DFT results

At the DFT-PBEsol level, AlCu2Se2 (No. 139) shows a DOS within ~0.2 eV of EF of 0.376 states/eV per atom, a Drude plasma energy ħω_p averaged over directions of 4.264 eV, an intraband plasma energy for polarisation parallel to the basal plane of 4.188 eV, a bare c-axis plasma frequency ωp,c of 4.411 eV, a ⟨ρλ⟩ (orientational average) of 15.99 10⁻¹⁶ Ω m² and a ρλ perpendicular to the c-axis of 16.19 10⁻¹⁶ Ω m².
At the DFT-PBEsol level, Ti3NbO8 (No. 71) shows an E_form of -3.03 eV per atom.
According to PET-OMAD-S (machine-learned potential), Al4P3Bi (Amm2) has a bulk modulus B of 67 GPa.
At the mBJ level, CoCdF4 (No. 65) shows an average electron effective mass of 0.64 mₑ.
At the DFT-PBEsol level, Co2P (No. 225) ((001)-plane biaxial strain: +0.75%) shows a cell volume per atom of 11.1 Å3/atom. Measurements on unstrained Co2P (Pnma) find a volume of 10.92 Å³/atom (diffraction).
At the DFT-PBEsol level, WZr4HfN6 (No. 6) shows an E_form of -1.66 eV per atom.
According to DFT-r2SCAN, NbZr3O8 (I4/mmm) (at 1.5 GPa) has a unit-cell parameter a of 5.053 angstrom, a unit cell dimension c of 10.10 angstrom, a density of 6.367 g/cm³, a mean nearest-neighbor separation of 2.175 angstrom, a shortest O–X distance (X in the first shell) of 2.169 angstrom and a longest O bond length in the first coordination shell of 2.195 angstrom.
At the DFT-r2SCAN level, Ga3PAs2 (P3m1) (on the lattice of Al3PAs2) shows an average electron effective mass of 0.07 mₑ.
At the DFT-r2SCAN level, Al2B3As5 (R3m) shows a density of 4.445 g/cm³, a mean nearest-neighbor separation of 2.164 angstrom, a unit-cell parameter a of 3.625 angstrom, a unit cell dimension c of 45.41 angstrom and a d_avg (As site to first-shell neighbours) of 2.226 angstrom.
At the HSE06@PBE level, NbLiO3 (No. 12) (external pressure of 12 GPa) shows a calculated smallest valence-to-conduction band gap at the same k-point of 4.998 eV. Measurements on NbLiO3 (R3c) at ambient pressure find a smallest direct gap of 4.12 eV (optical absorption).
According to PET-OMat-S+D3(BJ) (machine-learned potential), Al2GaN3 (No. 21) (external pressure of 7.5 GPa) has a cell volume per atom of 10.4 Å3/atom.
According to DFT-PBEsol, GaScCu2O4 (No. 164) has a C33 of 440.6 GPa and a C44 of 22.89 GPa.
At the PET-MAD-S 1.6 (machine-learned potential) level, ZnMg2O3 (No. 164) ((11-20)-plane biaxial strain: -0.5%) shows a cell volume per atom of 9.4 Å3/atom.
According to PET-OMat-S (machine-learned potential), Ag3CuSn4 (P-3m1) has an E_form of 0.02 eV per atom.
At the SevenNet-0 (machine-learned potential) level, PtNiAsI (No. 156) (remark: without LO-TO splitting) shows a highest phonon wavenumber at q = 0 (without LO–TO splitting) of 227 1/cm.
At the DFT-PBE level, Zr3Si3N8 (R3) shows a cell volume per atom of 12.0 Å3/atom.
According to DFT-PBE, AlGa2N3 (No. 186) (remark: without LO-TO splitting) has a highest phonon wavenumber at q = 0 (without LO–TO splitting) of 785 1/cm.
At the DFT-PBE level, thortveitite-type V2Cd2O7 ((001)-plane biaxial strain: -2.4%) shows a direction-averaged hole mass mh (harmonic mean) of 2.112 mₑ, a strain energy of 4.661 meV/atom and a direction-averaged in-plane stress σip (positive for tension) of -2.039 GPa.
According to DFT-r2SCAN, Al2GaScSb4 (No. 123) has a lowest zone-centre optic mode frequency (negative when imaginary) of 21.98 1/cm.
At the DFT-PBEsol level, IrTiO4 (No. 65) shows a bulk modulus B of 261 GPa.
At the PBE+U level, K2Bi2Co2O7 (C2/m) shows an E_form of -1.53 eV per atom.
At the r2SCAN+D3(BJ) level, AlB3N4 (No. 44) (external pressure of 3 GPa) shows a cell volume per atom of 9.4 Å3/atom.
At the DFT-PBE level, a 2D form of GaTe shows a lowest zone-centre optic mode frequency (negative when imaginary) of 42.15 1/cm.
At the DFT-PBEsol level, perovskite TaKO3 (ε_[110] = +1.5%, uniaxial) shows a density of 6.957 g/cm³, a mean nearest-neighbor separation of 2.159 angstrom, a shortest O–X distance (X in the first shell) of 1.992 angstrom, a longest O bond length in the first coordination shell of 2.004 angstrom and an average strain perpendicular to the loading direction of -0.388 %. Measurements on unstrained TaKO3 (cubic, Pm-3m) find a density of 7.015 g/cm³ (single crystal).
According to DFT-PBEsol, ilmenite BiAgO3 ((0001)-plane biaxial strain: -0.8%) has a unit-cell parameter a of 5.657 angstrom, a unit cell dimension c of 15.56 angstrom, a density of 8.427 g/cm³, a mean nearest-neighbor separation of 2.167 angstrom, a shortest Bi–X distance (X in the first shell) of 2.135 angstrom and a longest Bi bond length in the first coordination shell of 2.192 angstrom. As measured, unstrained BiAgO3 (ilmenite-type, R-3) has a = 5.641, c = 16.118 Å (296 K, neutron powder diffraction) and a density of 8.18 g/cm³ (296 K, from unit cell, neutron powder diffraction).
At the WC level, Mn3AuZn4 (Cmmm) shows a net magnetization of 1.11 μ_B/atom.
At the MACE-MPA-0+D3(BJ) (machine-learned potential) level, CoSbS (No. 198) ((001)-plane biaxial strain: -2.4%) shows a strain energy of 19.09 meV/atom and a direction-averaged in-plane stress σip (positive for tension) of -8.158 GPa.
According to rev-vdW-DF2, Pb3SeO6 (No. 11) has an E_form of -1.15 eV per atom.
According to TPSS, HfTa2N3 (P-3m1) (remark: doubtful: it includes the strain energy of another functional's geometry) has an E_form of -1.22 eV per atom.
At the PBE+D3(BJ) level, WPCl (No. 187) shows a DOS within ~0.2 eV of EF of 0.638 states/eV per atom.
At the DFT-PBEsol level, ZnLa (No. 221) shows a C44 of 39.25 GPa, a Voigt-Reuss-Hill Poisson ratio ν_VRH of 0.284, a longitudinal acoustic velocity (polycrystalline average) of 3.628 km s⁻¹, a speed of sound (shear waves, polycrystal) of 1.994 km s⁻¹ and a Debye characteristic temperature from elastic data of 225.9 K.
According to RPBE, Hf2SrBaO6 (No. 38) (remark: doubtful) has an average electron effective mass of 0.49 mₑ.